Formula & Symmetry & Case & Functional & Remark & Highest zone-center phonon [cm⁻¹] & measured \\
\hline
K2Zn2AsSb & No. 187 & - & PET-OMat-S (machine-learned potential) & without LO-TO splitting & 226 & - \\
TaNbW2Mo8 & P-1 & -1.2% biaxial strain in the (100) plane & DFT (r2SCAN) & without LO-TO splitting & 283 & - \\
TaW2Ti & Imm2 & - & MACE-MPA-0 (machine-learned potential) & without LO-TO splitting & 255 & - \\
MoPtS3Te & No. 156 & - & r2SCAN+rVV10 & without LO-TO splitting & 350 & - \\
WRu3 & No. 25 & - & MACE-MPA-0 (machine-learned potential) & without LO-TO splitting & 174 & - \\
NiCuAl & No. 38 & cell parameters taken from NiCuGa & DFT-PBEsol & without LO-TO splitting & 377 & - \\
LiTaF6 & No. 225 & cell parameters taken from LiVF6 & DFT-PBEsol & without LO-TO splitting & 742 & - \\
Cs4TlF5 & No. 79 & - & r2SCAN+D4 & without LO-TO splitting & 224 & - \\
Sn4STe3 & R-3m & +2% uniaxial strain along [11-20] & DFT-PBEsol & doubtful: differences from other cells or methods may come from unequal k-meshes, smearings or other settings; without LO-TO splitting & 182 & - \\
LuC3O6H3 & R3m & - & DFT (r2SCAN) & without LO-TO splitting & 3085 & - \\
HfTiMoNi & No. 99 & - & hybrid DFT (HSE06) & without LO-TO splitting & 288 & - \\
YAl2GaN4 & No. 6 & - & DFT (r2SCAN) & without LO-TO splitting & 754 & - \\
CsHgInBr6 & No. 149 & cell parameters taken from CsHgInCl6 & DFT (r2SCAN) & without LO-TO splitting & 206 & - \\
HfZr2Pt3Sn3 & No. 38 & cell parameters taken from HfZr2Pt3Zn3 & PET-OMAD-S (machine-learned potential) & without LO-TO splitting & 257 & - \\
YAuAgMg & No. 216 & - & hybrid DFT (HSE06) & without LO-TO splitting & 206 & - \\
RbMg4Sb3 & No. 123 & - & vdW-DF2 & without LO-TO splitting & 259 & - \\
Rb2Cd2H4ClF & No. 139 & - & rVV10 & without LO-TO splitting & 1046 & - \\
LuAsSSe3 & No. 1 & - & DFT-PBEsol & without LO-TO splitting & 347 & - \\
TiRh3 & No. 221 & -1.5% strain applied along the [111] axis & DFT (r2SCAN) & without LO-TO splitting & 233 & - \\
1T-HfSe2 & No. 164 & - & rev-vdW-DF2 & without LO-TO splitting & 214 & - \\
LaFe2C2 & No. 139 & +3% biaxial strain parallel to (001) & hybrid DFT (HSE06) & without LO-TO splitting & 583 & - \\
ZnHg3S4 & No. 38 & - & DFT (r2SCAN) & without LO-TO splitting & 303 & - \\
ZnGeP2 & P-4m2 & - & DFT-PBEsol & without LO-TO splitting & 374 & ZnGeP2 (I-42d): highest zone-centre phonon 399 cm⁻¹ (optical phonon spectroscopy) \\
B-Ta2O5 & - & under biaxial strain of -1.5% in the (001) plane, other dimensions fixed & DFT-PBEsol & without LO-TO splitting & 956 & - \\
As5P3 & P3m1 & +3% uniaxial strain along [11-20] & r2SCAN+D3(BJ) & without LO-TO splitting & 396 & - \\
TiHfCN & No. 25 & - & DFT-PBEsol & without LO-TO splitting & 553 & - \\
Ag5Sn & P-62m & - & PET-OMAD-S (machine-learned potential) & without LO-TO splitting & 157 & - \\
Bi4Te3O4 & No. 38 & cell parameters taken from Bi4Se3O4 & DFT-PBEsol & without LO-TO splitting & 422 & - \\
CSi3 & No. 187 & - & PET-OMat-S (machine-learned potential) & without LO-TO splitting & 753 & - \\
In3Ga2B2P7 & No. 160 & - & DFT (r2SCAN) & without LO-TO splitting & 721 & - \\
SrZnGaGe2 & I-4m2 & - & DFT-PBEsol & without LO-TO splitting & 218 & - \\
In3AlSb4 & No. 6 & cell parameters taken from Ga3AlSb4 & PET-OMat-S+D3(BJ) (machine-learned potential) & without LO-TO splitting & 376 & - \\